DFT results

Ge₆Pb₂Si₃Sn in P31m, neutral Pb vacancy (V_Pb), 36-site supercell by r2SCAN+rVV10 → maximum local spin moment 0.000 Bohr magnetons
MoSeTe₃W in P3m1, neutral W-on-Te antisite (W_Te) (site 2 of 3), 24-site supercell by rev-vdW-DF2 → maximum local spin moment 0.001 Bohr magnetons
CuCrS₂ (copper chromium disulfide) in R3m by vdW-DF2 → maximum local spin moment 2.961 Bohr magnetons [expt.: ordered moment 2.37 μB (for Cr, by neutron diffraction)]
BiI₂Mn₂SbSe₄ in Cm by LDA → maximum local spin moment 4.613 Bohr magnetons, alloy formation enthalpy from the C2/m parent compounds MnSbSe₂I and MnBiSe₂I 0.307 meV per atom